Calculated properties

r²SCAN+rVV10 predicts that AgGaTeSe (space group Pna2₁) has a ρ of 5.84 g/cm^3, an energy relative to the most stable decomposition products of 11 meV atom⁻¹ and an atomization energy per atom of 3.25 eV per atom. HSE06 gives Li₂ZrAs₂ (space group P3̄m1) a net magnetic moment μ of 0.00 μ_B/atom. anisotropic Eliashberg theory in PBEsol gives PtHg₄ (space group Im3̄m) a Tc obtained by solving the anisotropic Eliashberg equations of 0.0 K. r²SCAN predicts that LiGeBr₃ (space group R3c) has a ρ of 3.62 g/cm^3, an energy relative to the most stable decomposition products of 21 meV atom⁻¹ and an atomization energy per atom of 2.92 eV per atom. r²SCAN+rVV10 predicts that InSeBr (space group C2/m) has a mh* along the heaviest direction of 8.88 m₀, a VB1–VB2 splitting at the VBM of 0.75 eV, a minimum interband spacing to the next-higher band over near-edge electron states of 0.22 eV, a closest approach in energy of the top valence band to the next lower band around the VBM of 0.28 eV and an electron effective mass averaged in the layer plane of 0.28 m₀. r²SCAN, from the optical spectrum gives Ag₄₄O₁₅ (space group P2/m) a Drude plasma energy ħω_p of 1.45 eV. r²SCAN gives Lu3Y2Ge3 (space group P63/mcm) a root-mean-square band velocity at EF of 2.43 10⁵ m/s. In the lab, LiIrGa2 (Fm-3m) shows a superconducting temperature of 2.94 K (by heat capacity, on a polycrystal). isotropic Eliashberg theory in PBEsol gives Heusler LiIrGa₂ a superconducting critical temperature Tc from the isotropic Eliashberg equations of 3.7 K. PBEsol predicts that SrCuPF (space group P4/nmm) has a ρ of 5.01 g/cm^3 and a D(EF) of 0.33 per eV per atom. r²SCAN gives LaCoSiH (space group P4/nmm) a mean atomic volume of 15.8 Å³/atom. r²SCAN+rVV10 predicts that ThPtBiH (space group F4̄3m) has a mean atomic volume of 19.9 Å³/atom. In the lab, Cs2LiYCl6 (Fm-3m) shows a density of 3.31 g/cm³. r²SCAN+rVV10 gives elpasolite Cs₂LiYCl₆ a ρ of 3.41 g/cm^3, an energy relative to the most stable decomposition products of -28 meV atom⁻¹ and an atomization energy per atom of 4.08 eV per atom.